First-principles data

* matlockite-type BaFI, (100) facet, film 9.2 angstroms in thickness: PBEsol+D3 ionization potential 5.0 eV
* HfTiV2N4 (R3m), (11-20) surface, 4.5 Å film: r2SCAN density of states within about 0.2 eV of the Fermi level 0.578 states/eV per atom
* La3Pt2NiIn3 (P-62m), (10-10) facet, film 19.7 angstroms in thickness: HISS computed band gap 0.0 eV
* BaCuO2 (P21/m): PBEsol volume 16 Å³ per atom
* K2PdNiH6 (P-3m1), Cu on the Ni site (Cu_Ni), substituted fraction x = 1/6: HSE06 substitution energy 1.4 eV
* NiAg7Al8 (Pm-3m): r2SCAN formation energy 0.0 eV per atom
* Au6CuAl2 (Fmmm), (010) surface, 11.2 Å film: BEEF-vdW (remark: doubtful: it includes the strain energy of another functional's geometry) surface energy 0.7 J/m²
* Sc4Ta2BC3 (P1): HSE06 volume 15 Å³ per atom
* TiTaGe (I4/mmm), neutral Ti vacancy, 30-atom cell: r2SCAN mean outward shift of the defect site's first shell of neighbours -0.013 Å, largest shift of a host atom 0.035 Å
* NiCu (P63/mmc), (10-10) surface, 8.6 Å film: WC (remark: doubtful: it includes the strain energy of another functional's geometry) surface energy 2.1 J/m²
* TaRhNi4 (F-43m), neutral Ta antisite on the Ni site (Ta_Ni), 24-site supercell: PBEsol density of states within about 0.4 eV of the Fermi level 0.927 states/eV per atom
* Sc4Ni2ZnGa (R-3m), Pt on the Ni site (Pt_Ni), substituted fraction x = 1/8: optPBE-vdW density of states within about 0.4 eV of the Fermi level 0.735 states/eV per atom
* Ti2Rh3Cu (P-3m1): r2SCAN formation energy -0.7 eV per atom
* Tl3AgH4 (Imm2): LAK (remark: doubtful: it includes the strain energy of another functional's geometry) formation energy 0.2 eV per atom
* Ga4Al3AsSb6 (P1), neutral Ga monovacancy (V_Ga) (site 3 of 4), 42-site supercell: HSE12s (remark: doubtful: a hybrid seldom loses a moment, so this one has probably kept a false state from its start) computed gap between filled and empty levels 0.000 eV, net spin moment of the cell 0.000 μB, largest spin moment on one atom 0.007 μB
* TaN (I41md), (110) facet, film 9.2 angstroms in thickness: HISS+SOC ionization potential 3.2 eV
* Ag6Cu (Immm): BEEF-vdW density of states within about 0.4 eV of the Fermi level 0.261 states/eV per atom
* CaBiS2Br (C2/m), (100) facet, film 13.2 angstroms in thickness: PBEsol surface energy 0.4 J/m²
* YAgS2 (C2): r2SCAN+D3(BJ)-ATM volume 22 Å³ per atom
* CeMo2CSi2 (P4/mmm): rVV10 density of states within about 0.4 eV of the Fermi level 1.407 states/eV per atom
* Mg3Nb6O11 (P-3m1): vdW-DF-C09 computed gap between filled and empty levels 0.120 eV
* Zr5S2Se8 (P-1), Sb on the S site (Sb_S), substituted fraction x = 1/4: HSE06+D3(BJ) (remark: doubtful: it includes the strain energy of another functional's geometry) substitution energy 3.3 eV
* La2MnRh3Sb4 (P-4m2), neutral Sb antisite on the Rh site (Sb_Rh) (4-fold site), 30-site supercell: rev-vdW-DF2 density of states within about 0.4 eV of the Fermi level 0.555 states/eV per atom, spin polarisation near the Fermi level -22.70 %, net spin moment of the cell 10.16 μB, largest spin moment on one atom 3.341 μB
* Au4Al (P213): PBEsol volume 17 Å³ per atom [lab value: volume = 16.59 Å³/atom (diffraction)]